formula; symmetry; case; theory; remark; result; lab value
palladium hydride; Fm3̄m; +0.8% biaxial strain in the (001) plane; r²SCAN; -; "ρ 10.28 g cm⁻³; mean nearest-neighbor separation 2.026 Å; shortest Pd nearest-neighbour distance 2.026 Å; distance from palladium to the furthest atom in its first coordination sphere 2.070 Å; ε⊥ (normal to the (001) plane) -1.309 %"; -
MoReSe3Te; P3m1; at 6 GPa; rev-vdW-DF2; -; ΔV/V -10.14 %; -
Cu; Fm-3m; -; GGA-PBE; -; atomic volume 12 Å^3/atom; volume 11.60 Å³/atom (diffraction)
TaNb4N5; P-6m2; +1.5% biaxial strain in the (0001) plane; GGA-PBEsol; -; "a 2.976 Å; c-axis lattice parameter 14.22 Å; ρ 9.476 g cm⁻³; mean nearest-neighbor separation 2.228 Å; shortest Nb nearest-neighbour distance 2.229 Å; distance from niobium to the furthest atom in its first coordination sphere 2.237 Å"; -
Mn₂AlGa₂; Cmmm; -; GGA-PBE; doubtful; b 13.73 Å; -
Pb₂TiHfO₆; Amm2; at 6 GPa; GGA-PBE; -; hole conductivity effective mass (directional harmonic mean) 0.506 m_e; -
tetradymite-type Sb₂SeTe₂; R3̄m; +2.25% uniaxial strain along [11-20]; B3LYP; doubtful: the step to a band edge, which was taken from another method's bands, may not hold here; calculated band-gap energy 0.0 eV; unstrained Sb2SeTe2 (R-3m): band gap 0.34 eV (296 K, optical transmission)
LaCoAgSi2; I-4m2; -; GGA-PBEsol; -; ΔHf -0.5 eV per atom; -